First-principles data

revPBE run on RuCo2NiSi8 (P4/mmm) finished: N(E) within ~0.4 eV of EF = 0.352 states/eV per atom
PBEsol run on Al3GaN4 (Pm-3m), +1.5% biaxial strain in the (001) plane finished: atomic volume = 8.7 Å³ per atom
PBEsol run on MnGe2 (Fmmm) (remark: not the ground state) finished: crystallographic density Dx = 7.841 g cm⁻³, mean NN distance = 2.513 Å, a-axis length = 4.948 Å, b = 8.269 Å, c-axis length = 8.291 Å, average Mn-site bond length (10 nearest neighbors) = 2.521 Å
rigid-ion Morse (force field) run on MgNi2O3 (P-3m1), -3% biaxial strain in the (0001) plane finished: lowest optical phonon frequency at Γ (imaginary shown as negative) = 160.3 cm⁻¹
PBEsol run on wurtzite InN (P63mc), -3.6% biaxial strain parallel to (11-20) (remark: without LO-TO splitting) finished: ω_max(Γ) = 577 cm⁻¹; vs experiment: InN (F-43m): highest zone-centre phonon 457 cm⁻¹ (film, Raman scattering)
PBEsol run on Ta2Ti2Si3Ge (Pm) finished: crystallographic density Dx = 8.289 g cm⁻³, mean NN distance = 2.651 Å, a-axis length = 5.098 Å, b = 2.913 Å, c-axis length = 8.291 Å, cell angle beta (conventional cell) = 90.01 degrees
PBE run on GeCdZn4O6 (Cm) finished: formation energy from the elements = -1.22 eV per atom
PET-OMat-S (machine-learned potential) run on Ba2ZrTe4 (I4/mmm) finished: G_VRH = 12.66 GPa, Hill-averaged Young's modulus = 33.97 GPa, stiffness matrix element C11 = 65.31 GPa, stiffness matrix element C12 = 16.25 GPa, stiffness matrix element C13 = 23.26 GPa, stiffness matrix element C33 = 65.02 GPa
HSE06@PBE run on ordered Ge0.5Si0.5O2 (P-3m1) finished: calculated band gap = 5.57 eV
PBEsol run on AsNbO4 (P-4m2) finished: formation energy from the elements = -1.88 eV per atom
PBEsol run on MnVSi2 (P21), under uniaxial strain of -3.6% in the [010] direction finished: N(E) within ~0.2 eV of EF = 0.820 states/eV per atom, spin polarization P close to the Fermi level = 6.70 %, largest on-site spin moment = 0.708 Bohr magnetons, elastic strain energy = 16.80 meV per atom, uniaxial tensile stress (negative in compression) = -12.22 GPa
PET-OMat-S (machine-learned potential) run on Y3C2Br (P-3m1), -1.5% biaxial strain parallel to (0001) finished: lowest optical phonon frequency at Γ (imaginary shown as negative) = 63.62 cm⁻¹
GFN1-xTB (tight binding) run on HfGeSi4N8 (Pm), -1.2% biaxial strain parallel to (001) finished: calculated minimum direct band gap = 2.073 eV
AM05 run on inverse spinel Mg2SnO4 (Imma) finished: calculated band gap = 2.40 eV
PBEsol run on Ti2CN (R-3m), under uniaxial strain of +3% in the [1-100] direction finished: N(E) within ~0.2 eV of EF = 0.343 states/eV per atom, avg. Fermi velocity vF = 5.790 10⁵ m/s
PET-OMat-S (machine-learned potential) run on Ni2AgTe4 (Fd-3m) finished: atomic volume = 24.6 Å³ per atom
PBE run on PtCu2Al (R-3m) finished: calculated band gap = 0.00 eV
BKS (force field) run on beta-cristobalite SiO2 (I-42d), +1% biaxial strain in the (001) plane (remark: doubtful) finished: atomic volume = 17.0 Å³ per atom; vs experiment: unstrained SiO2 (P3221): volume 12.58 Å³/atom (298 K, diffraction)
HSE06@PBE run on MoS2, atomically thin sheet finished: calculated band gap = 2.39 eV
LDA run on HfSTe, sheet, +0.5% biaxial strain in its plane finished: elastic strain energy = 0.060 meV per atom, average in-plane stress (tensile positive) = 0.330 N/m
PBEsol run on PbTiO2Te (Pmm2) finished: crystallographic density Dx = 6.860 g cm⁻³, mean NN distance = 2.234 Å, a-axis length = 3.705 Å, b = 5.044 Å, c-axis length = 5.370 Å, average Te-site bond length (2 nearest neighbors) = 2.767 Å
PBEsol run on KSrCO3F (P-6m2), under uniaxial strain of +1.5% in the [0001] direction finished: a-axis length = 5.226 Å, c-axis length = 4.765 Å, crystallographic density Dx = 3.030 g cm⁻³, mean NN distance = 1.842 Å, shortest O–neighbor distance in the first coordination shell = 1.298 Å, longest O bond length in the first coordination shell = 1.298 Å; vs experiment: unstrained KSrCO3F (P-6m2): a = 5.26, c = 4.696 Å (293 K, diffraction)
PBEsol run on FeCoNi (P3m1) finished: a-axis length = 2.458 Å, c-axis length = 6.099 Å, crystallographic density Dx = 9.028 g cm⁻³, mean NN distance = 2.458 Å
PBE run on Cu2MnGeS4 (Pmn21), strained +3% in shear between [001] and [100] (remark: doubtful: the gap is so narrow that the bands may be inverted) finished: directionally averaged hole effective mass (harmonic mean) = 0.327 m₀